Simulation summary

orthorhombic DyFeO3 was studied in B3LYP, where its lattice constant a equals 5.633 Å, its lattice constant b equals 7.683 Å and its lattice constant c equals 5.318 Å. When it is measured, a = 5.596, b = 7.629, c = 5.301 Å (293 K, diffraction, on the paper's own axes).
Within vdW-DF-cx, delta-CsPbI3 is found to have a lattice constant a of 10.399 Å, a lattice constant b of 4.763 Å and a lattice constant c of 17.704 Å. As measured, it has a = 10.455, b = 4.801, c = 17.773 Å (powder X-ray diffraction, on the paper's own axes).
chalcopyrite ZnSnP2 (I-42d) was studied in revPBE, where its lattice constant a equals 5.744 Å and its lattice constant c equals 11.509 Å. Experimentally, it has a = 5.651, c = 11.302 Å (chalcopyrite, ordered, X-ray diffraction).
face-centered cubic Al was studied in hybrid DFT (HSE06), where its lattice constant a equals 4.020 Å. In the lab, it shows a = 4.05 Å (fcc, 298 K, X-ray diffraction).
A15 V3Ga was studied in rVV10, where its lattice constant a equals 4.799 Å. When it is measured, a = 4.816 Å (A15).
Within DFT-PBE, KB3O5 (P21/c) is found to have a lattice constant a of 9.529 Å, a lattice constant b of 6.727 Å, a lattice constant c of 21.356 Å and a cell angle β of 94.02 degrees.
Within DFT-PBEsol, monoclinic NiWO4 is found to have a lattice constant a of 4.524 Å, a lattice constant b of 5.616 Å, a lattice constant c of 4.888 Å and a cell angle β of 89.87 degrees. Experimentally, it has a = 4.599, b = 5.661, c = 4.907 Å (powder, on the paper's own axes).
Within DFT (r2SCAN), TlInP2Se6 (P-1) is found to have a lattice constant a of 6.532 Å, a lattice constant b of 7.839 Å, a lattice constant c of 12.267 Å, a cell angle α of 101.51 degrees, a cell angle β of 93.66 degrees and a cell angle γ of 111.76 degrees.
L10 FePt was studied in DFT-PBEsol, where its lattice constant a equals 2.713 Å and its lattice constant c equals 3.626 Å. In experiments on FePt (P4/mmm), a = 2.722, c = 3.7 Å.
hexagonal MnPtGa (P63/mmc) was studied in B3LYP, where its lattice constant a equals 4.403 Å and its lattice constant c equals 5.775 Å. Experimentally, MnPtGa (P63/mmc) has a = 4.331, c = 5.574 Å (300 K, neutron powder diffraction).
ZrB12 (Fm-3m) was studied in vdW-DF2, where its lattice constant a equals 7.458 Å. Measurements on it find a = 7.404 Å (140 K, diffraction).
α-Ta2C (P-3m1) was studied in r²SCANh, where its lattice constant a equals 3.109 Å and its lattice constant c equals 4.925 Å. Experiment gives it a = 3.103, c = 4.938 Å (β, hexagonal).
orthorhombic perovskite CaZrO3 was studied in B3LYP, where its lattice constant a equals 5.799 Å, its lattice constant b equals 8.068 Å and its lattice constant c equals 5.619 Å. Experimentally, it has a = 4.02 Å (perovskite, on the paper's own axes).
D03 Mn3Si was studied in BLYP, where its lattice constant a equals 5.719 Å. As measured, Mn3Si (Fm-3m) has a = 5.722 Å (BiF3 type, superstructure cell).
LaIn3 (Pm-3m) was studied in hybrid DFT (HSE06), where its lattice constant a equals 4.767 Å. In experiments on LaIn3 (Pm-3m), a = 4.732 Å.
Within revPBE+D3, Ta4AlC3 (P63/mmc) is found to have a lattice constant a of 3.103 Å and a lattice constant c of 23.930 Å. In experiments on Ta4AlC3 (P63/mmc), a = 3.11, c = 24.1 Å (α, 413 MAX phase).
SmPd2Al3 (P6/mmm) was studied in revPBE+D3, where its lattice constant a equals 5.342 Å and its lattice constant c equals 4.178 Å. In the lab, SmPd2Al3 (P6/mmm) shows a = 5.397, c = 4.199 Å (single crystal, 20 K, single-crystal neutron diffraction).
hcp Tc (P63/mmc) was studied in DFT (LDA), where its lattice constant a equals 2.710 Å and its lattice constant c equals 4.331 Å. Experimentally, it has a = 2.735, c = 4.388 Å (hcp, 298 K).
Li2SO4·H2O (P21) was studied in rVV10, where its lattice constant a equals 5.451 Å, its lattice constant b equals 4.820 Å, its lattice constant c equals 8.151 Å and its cell angle β equals 107.04 degrees. As measured, it has a = 5.448, b = 4.834, c = 8.141 Å (single crystal, 90 K, single-crystal X-ray diffraction, on the paper's own axes).
Within BLYP, monazite-type EuPO4 is found to have a lattice constant a of 6.526 Å, a lattice constant b of 7.074 Å, a lattice constant c of 8.230 Å and a cell angle β of 125.92 degrees. As measured, EuPO4 (P21/c) has b = 6.864 Å (powder X-ray diffraction, on the paper's own axes).
Within vdW-DF3-opt2, Pb3Bi(PO4)3 (Cc) is found to have a lattice constant a of 10.421 Å, a lattice constant b of 14.703 Å, a lattice constant c of 9.016 Å and a cell angle β of 125.22 degrees.
Within HSEsol, Li4GeS4 (Pnma) is found to have a lattice constant a of 13.962 Å, a lattice constant b of 7.682 Å and a lattice constant c of 6.084 Å. As measured, it has a = 14.034, b = 7.755, c = 6.15 Å (diffraction, on the paper's own axes).
Within HSE06+D3, Hf2InC MAX phase (P63/mmc) is found to have a lattice constant a of 3.277 Å and a lattice constant c of 14.611 Å. Experimentally, it has a = 3.31 Å (powder, X-ray diffraction).
AgBiP2Se6 (R-3) was studied in optB86b-vdW, where its lattice constant a equals 6.679 Å and its lattice constant c equals 39.586 Å. As measured, it has a = 6.644, c = 39.636 Å (powder X-ray diffraction).
Mg3Al2Si3O12 (Ia-3d) was studied in DFT-PBEsol, where its lattice constant a equals 11.467 Å. Experiment gives Mg3Al2Si3O12 (Ia-3d) a = 11.456 Å (298 K, diffraction).
aragonite-type PbCO3 was studied in MS2, where its lattice constant a equals 6.122 Å, its lattice constant b equals 5.161 Å and its lattice constant c equals 8.487 Å. Experimentally, PbCO3 (Pnma) has a = 5.182, b = 8.495, c = 6.144 Å (aragonite type, single crystal, 300 K, Pmcn setting, single-crystal XRD, on the paper's own axes).
La3Si2 (P4/mbm) was studied in r²SCAN+D4, where its lattice constant a equals 7.930 Å and its lattice constant c equals 4.452 Å. In the lab, La3Si2 (P4/mbm) shows a = 7.87, c = 4.5 Å.
spinel ZnMn2O4 was studied in revPBE+D3, where its lattice constant a equals 5.716 Å and its lattice constant c equals 9.374 Å. Experimentally, it has a = 5.75, c = 9.17 Å (hetaerolite).
Within PBE+D3, wulfenite (PbMoO4) (remark: D3 may have made this false) is found to have a lattice constant a of 5.463 Å and a lattice constant c of 12.155 Å. In experiments on PbMoO4 (I41/a), a = 5.432 Å (tetragonal).
Within vdW-DF2, TiS3 (P21/m) is found to have a lattice constant a of 5.213 Å, a lattice constant b of 3.507 Å, a lattice constant c of 9.150 Å and a cell angle β of 96.60 degrees. Experimentally, it has a = 4.948, b = 3.379, c = 8.748 Å (single crystal, single-crystal X-ray diffraction, on the paper's own axes).
Within BLYP, fluorite-type AuGa2 is found to have a lattice constant a of 6.428 Å. Measurements on it find a = 6.055 Å (4.2 K).
C15 LaRh2 was studied in vdW-DF3-opt2, where its lattice constant a equals 7.632 Å. Experiment gives it a = 7.64 Å (C15 Cu2Mg type).